When BaGeAs2O8 (space group C2/m) is calculated with SevenNet-l3i5+D3(BJ) (machine-learned potential), the lowest zone-centre optic mode frequency (negative when imaginary) is 61.52 1/cm. When eta-AuSn4 (space group No. 68) ((010) in-plane biaxial strain of +0.8%) is calculated with PBEsol, the near-Fermi-level density of states (DOS, window half-width ≈ 0.2 eV) is 0.452 states/eV per atom, the strain energy per atom is 0.577 meV per atom and the ⟨σ∥⟩ (tension positive) is 0.548 GPa. We ran r2SCAN on delafossite PdCoO2 (remark: doubtful: two programs disagree under PBEsol) and found that its Drude plasma energy ħω_p along the c axis is 0.266 eV and its ρ0 × λ (∥ c) is 4624 10⁻¹⁶ Ω m². When it is measured, the plasma energy is 0.285 eV (along c, at room temperature, from a fit to reflectance spectra, on a single crystal). We ran r2SCAN on Sc2AlN3 (space group Immm) (-1.5% uniaxial strain along [001]) (remark: without LO-TO splitting) and found that its top zone-centre optical mode is 652 1/cm. When YAuTe2 (space group No. 166) is calculated with PBEsol (remark: doubtful), the εs is 13. We ran HSE06 on TiVAl2 (space group I4/mmm) and found that its near-Fermi-level density of states (DOS, window half-width ≈ 0.2 eV) is 0.408 states/eV per atom and its mean Fermi speed is 4.751 10⁵ m/s. When Ta4Ru3Al (space group No. 123) is calculated with AM05, the near-Fermi-level density of states (DOS, window half-width ≈ 0.2 eV) is 0.948 states/eV per atom. When Ta4GaGeC2 (space group No. 187) is calculated with PBEsol, the near-Fermi-level density of states (DOS, window half-width ≈ 0.2 eV) is 0.371 states/eV per atom, the isotropic shear modulus μ (Hill approximation) is 108.4 GPa, the E_Hill is 278.5 GPa, the second-order elastic constant C11 is 321.2 GPa, the second-order elastic constant C12 is 142.0 GPa and the second-order elastic constant C13 is 176.6 GPa. When Ag2TlBiCl6 (space group R3) is calculated with BLYP, the mean high-frequency relative permittivity is 4.211, the mean long-wavelength refractive index is 2.052 and the birefringence (ne − no) is -0.035. We ran r2SCAN on Mo3Rh2Co (space group P-6m2) and found that its lowest zone-centre optic mode frequency (negative when imaginary) is 66.18 1/cm. When Sc2TiAlO (space group No. 123) is calculated with SevenNet-0 (machine-learned potential) (remark: doubtful: it relaxed to a cell whose proportions differ from the given one's by over 8%), the lowest zone-centre optic mode frequency (negative when imaginary) is 61.86 1/cm. When MgCu2SiSeTe3 (space group Cm) is calculated with LDA (remark: doubtful: it includes the strain energy of another functional's geometry), the E_form is -0.3 eV atom⁻¹. We ran PBEsol+SOC on MnIr (space group Pmma) and found that its near-Fermi-level density of states (DOS, window half-width ≈ 0.4 eV) is 0.805 states/eV per atom, its largest local spin magnetic moment μ_spin is 1.628 μB and its max. abs. orbital moment on a single atom is 0.096 μB. When MgZn5S4Te2 (space group No. 156) is calculated with HSE12s, the theoretical energy gap is 1.3 eV. When NbAu2Ag (space group P4/mmm) is calculated with HSE06 (remark: without LO-TO splitting), the top zone-centre optical mode is 193 1/cm. We ran r2SCAN on BeZn2Te3 (space group No. 156) and found that its theoretical energy gap is 2.3 eV. We ran MACE-MPA-0 (machine-learned potential) on BaSiTe3 (space group P-1) and found that its lowest zone-centre optic mode frequency (negative when imaginary) is 22.01 1/cm. When La3YSc4Sb4 (space group I4mm) is calculated with r2SCAN+SOC, the theoretical energy gap is 0.0 eV. We ran PET-MAD-S 1.6 (machine-learned potential) on TlPF6 (thallous hexafluorophosphate) (space group No. 166) (remark: without LO-TO splitting) and found that its top zone-centre optical mode is 793 1/cm. We ran r2SCAN+D3(BJ) on Hf2TiSe6 (space group No. 12) and found that its E_form is -1.5 eV atom⁻¹. We ran HSE06 on RbLiWO4 (space group No. 82) and found that its theoretical energy gap is 6.4 eV. When TaZn (space group No. 123) is calculated with LDA (VWN), the near-Fermi-level density of states (DOS, window half-width ≈ 0.2 eV) is 0.414 states/eV per atom and the mean Fermi speed is 6.585 10⁵ m/s. When GaBiS4 (space group No. 65) is calculated with LDA (remark: without LO-TO splitting), the top zone-centre optical mode is 299 1/cm. We ran rSCAN on Al2GeSi (space group No. 8) (remark: doubtful: it includes the strain energy of another functional's geometry) and found that its E_form is 0.2 eV atom⁻¹. When Ta3WMo2 (space group No. 123) is calculated with MS-B86bl, the V/N is 17 A^3/atom. We ran optB88-vdW on CuBi2VO6 (space group No. 12) (keeping the CuBi2MnO6 lattice) and found that its theoretical energy gap is 0.0 eV. We ran SOGGA on CoPdAs (space group F-43m) and found that its near-Fermi-level density of states (DOS, window half-width ≈ 0.2 eV) is 0.806 states/eV per atom, its mean Fermi speed is 3.116 10⁵ m/s, its isotropic shear modulus μ (Hill approximation) is 21.19 GPa, its E_Hill is 61.22 GPa, its second-order elastic constant C11 is 191.8 GPa and its second-order elastic constant C12 is 181.4 GPa. We ran HSEsol on LaCu2Ni3 (space group No. 191) (remark: without LO-TO splitting) and found that its top zone-centre optical mode is 296 1/cm. We ran PBEsol+D3(BJ) on CuGe2Bi3 (space group No. 44) and found that its near-Fermi-level density of states (DOS, window half-width ≈ 0.2 eV) is 0.224 states/eV per atom. We ran LDA on KInP2S6 (space group Imm2) and found that its electron effective mass m* is 0.44 m_0. When Pb6SSeTe4 (space group P3m1) is calculated with HLE17, the theoretical energy gap is 1.3 eV. We ran PET-OMat-S (machine-learned potential) on L21 MnCo2Sn ((001) in-plane biaxial strain of +3%) (remark: without LO-TO splitting) and found that its top zone-centre optical mode is 228 1/cm.